DFT results

r²SCAN run on orthorhombic RbCu2VS4 in Ama2, orthorhombic, (010) surface finished: valence band maximum below the vacuum level = 4.3 eV
derived from HSE06 and from a hydrogen-like model (on r²SCAN's band mass) run on 2H-zinc(II) selenide, Li_{Zn} finished: depth of the dopant acceptor level from the nearest band edge = 0.11 eV
r²SCAN+rVV10 run on monoclinic Ga2TeSe2 in Cc, monoclinic finished: density ρ = 5.30 g/cm3, formation energy ΔEcp relative to the most competing phases = 40 meV/atom, atomization energy per atom = 3.35 eV/atom
r²SCAN+rVV10 run on orthorhombic KCuTiTe3 in Cmcm, orthorhombic finished: volume per atom = 27 A^3/atom
r²SCAN+rVV10 run on monoclinic Mg2GaPN4 in Pc, monoclinic finished: modulus of rigidity = 97 GPa, elastic modulus (E) = 245 GPa
r²SCAN+rVV10 run on trigonal LiScTeSe in P3m1, trigonal finished: enthalpy of formation = -1.6 eV/atom
r²SCAN run on orthorhombic MoRuP, (012) surface finished: work function Φ = 4.3 eV
r²SCAN run on monoclinic Cs8Cd7FeIn8F48 in Cm, monoclinic finished: enthalpy of formation = -2.8 eV/atom
r²SCAN run on Zr4Os2C in Fd-3m finished: volume per atom = 17 A^3/atom
r²SCAN run on BaCoSi2 in Pmmn finished: density ρ = 5.18 g/cm3, formation energy ΔEcp relative to the most competing phases = 44 meV/atom, atomization energy per atom = 4.49 eV/atom, DOS at EF = 0.59 per eV per atom
r²SCAN run on rhombohedral CdIn4P4Se in R3m, rhombohedral finished: density ρ = 4.89 g/cm3, formation energy ΔEcp relative to the most competing phases = 12 meV/atom, atomization energy per atom = 3.12 eV/atom
r²SCAN run on trigonal ZrRh3Zn2 in P-3m1, trigonal finished: enthalpy of formation = -0.7 eV/atom
r²SCAN run on cubic Zr3Al in Pm-3m, cubic finished: modulus of rigidity = 59 GPa, elastic modulus (E) = 149 GPa; vs experiment: Young's modulus 135 GPa (L1_2)
r²SCAN+rVV10 run on monoclinic N2S3O5 in P2_1/c, monoclinic, (110) surface finished: surface energy σ = 0.2 J/m²
r²SCAN+rVV10 run on chalcopyrite silver indium ditelluride, nonmagnetic calculation finished: enthalpy of formation = -0.3 eV/atom; vs experiment: AgInTe2 (I-42d): formation enthalpy -115 kJ/mol, or -0.298 eV per atom (at 298 K, by electromotive force measurements)
r²SCAN+D4 run on orthorhombic ScSbS3 in Pnma, orthorhombic finished: modulus of rigidity = 23 GPa, elastic modulus (E) = 58 GPa
r²SCAN run on cubic rhenium in Fm-3m, cubic finished: density ρ = 20.96 g/cm3, formation energy ΔEcp relative to the most competing phases = 61 meV/atom, atomization energy per atom = 7.48 eV/atom, DOS at EF = 0.77 per eV per atom; vs experiment: Re (P63/mmc): cohesive energy 8.1 eV per atom (sublimation energy); Re (hcp, P63/mmc): density 21 g/cm³ (293 K)
r²SCAN+rVV10 run on tetragonal HgBeTe2 in I-42d, tetragonal finished: calculated energy band gap = 1.5 eV
r²SCAN run on orthorhombic Ta3AlC in Cmcm, orthorhombic, Si_{i} (remark: with one C atom pushed out of its site) finished: relaxation volume of one Si interstitial = 21.4 Å3
r²SCAN run on rhombohedral La2NiMnO6 in R-3, (10-14) surface finished: valence band maximum below the vacuum level = 5.5 eV
r²SCAN run on cubic Pb2Pa2O7 in Fd-3m, cubic finished: volume per atom = 17 A^3/atom
r²SCAN run on Ti2Pd5Pt5 in C2/m finished: modulus of rigidity = 81 GPa, elastic modulus (E) = 217 GPa
rev-vdW-DF2 run on Nb3SeI3Cl4 in P3m1 finished: density ρ = 5.01 g/cm3, formation energy ΔEcp relative to the most competing phases = 33 meV/atom
r²SCAN run on orthorhombic rubidium cyanate in Ima2, orthorhombic finished: net spin moment = 0.0 μ_B/atom